Calculated properties

Within DFT-r2SCAN, cubic lanthanum sesquioxide (+2.4% equibiaxial strain in (111)) is found to have a volume of 18.9 Å³/atom. Measurements on unstrained La2O3 (Ia-3) find a volume of 18.62 Å³/atom (diffraction). Within DFT-PBEsol, HfZrPb2O6 [P4mm, No. 99] (under biaxial strain of +1% in the (001) plane, other dimensions fixed) is found to have a theoretical band gap of 2.10 eV. Within PBE+D3(BJ), Al2SeS [R3m, No. 160] (in the Ga2SeS lattice) is found to have a mean distance to the nearest neighbour of 2.392 Å and a mean distance from the Al site to its 4 nearest neighbours of 2.433 Å. CoCdF4 [Cmmm, No. 65] was studied in PBEsol+U, where its largest spin moment on one atom equals 2.786 μB.